Computed values

Formula  Symmetry  System  Functional  Calculated E_gap [eV]  experiment
Ga₇BIn₄P₈As₄  No. 42  -  HSE06  1.5  -
Mg₄Au₅Al (110)  No. 123  9.2 Å film  HSE06  0.0  -
V₂In (110)  No. 139  11.2 Å film  PBEsol  0.0  -
MgPb₂Sn₂Se₅ (100)  No. 44  8.3 Å film  BLYP  1.1  -
K3NaOBr2  I4mm  -  HSE06@PBE  2.6  -
Nb₅Te₄  No. 87  -  HSE12s  0.0  -
ScZr2Au6  C2/m  -  PBEsol  0.0  -
Al₄PAsSb₂  No. 156  -  PBEsol  0.3  -
Cs₂PtF₆ (112̄0)  No. 164  6.2 Å film  PBEsol  2.6  -
Nb2VAu  P4/mmm  (110) surface, 6.8 Å film  PBEsol  0.0  -
Hf2MnRh  P4/mmm  (110) surface, 8.9 Å film  PBEsol  0.0  -
Ru₂GeSi (110)  No. 225  4.2 Å film  PBEsol+DMFT  0.0  bulk RuSi0.5Ge0.5 (alloy, P213): band gap = 0.2 eV (electrical transport)